Simulation summary

compound & space group & case & theory & result & lab value \\
\hline
ZrTi2CrC4 & No. 12 & -1% biaxial strain parallel to (001) & GGA-PBEsol & volume 10.1 Å³/atom & - \\
NiAg & No. 65 & - & GGA-PBE & net magnetization 0.15 μ_B/atom & - \\
GaAl5PAs5 & No. 156 & - & SevenNet-l3i5 (machine-learned potential) & single-crystal elastic constant C44 21.97 GPa & - \\
Pb2NbRuO6 & No. 123 & - & GGA-PBE & formation energy per atom -1.54 eV per atom & - \\
BeZn3S4 & R3m & - & r2SCAN meta-GGA & volume 18.3 Å³/atom & - \\
rock-salt ZrC & Fm-3m & +2.4% biaxial strain in the (110) plane & PET-MAD-S 1.6 (machine-learned potential) & strain energy per atom 21.27 meV atom⁻¹; avg. in-plane stress (+ = tension) 10.61 GPa & - \\
CuCrS2 & R3m & +1% biaxial strain in the (0001) plane & MACE-MPA-0 (machine-learned potential) & volume 16.9 Å³/atom & unstrained CuCrS2 (R3m): volume 16.35 Å³/atom (300 K, diffraction) \\
Zn2ScAl3O8 & No. 8 & - & GGA-PBE & theoretical density 4.315 g/cm^3; average nearest-neighbour interatomic distance 1.916 Å; lattice parameter a 17.09 Å; b-axis length 3.168 Å; c-axis length 5.501 Å; cell angle beta (conventional cell) 96.37 ° & - \\
GaP & No. 166 & - & PBE+SOC & volume 21.4 Å³/atom & GaP (F-43m): volume 20.24 Å³/atom (diffraction) \\
MgZnO2 & No. 187 & ε = +1.6% along [0001], all other strain components zero & GGA-PBEsol & wavenumber of the lowest-lying optical phonon at the Brillouin zone centre (negative if imaginary) 175.4 cm-1; average high-frequency dielectric constant 3.958; static refractive index n(0) averaged over directions 1.990 & - \\
ScInAl2N4 & No. 6 & - & GGA-PBE & volume 12.8 Å³/atom & - \\
Cs2ReCl6 & No. 225 & - & MACE-MPA-0 (machine-learned potential) & volume 33.5 Å³/atom & volume 29.96 Å³/atom (diffraction) \\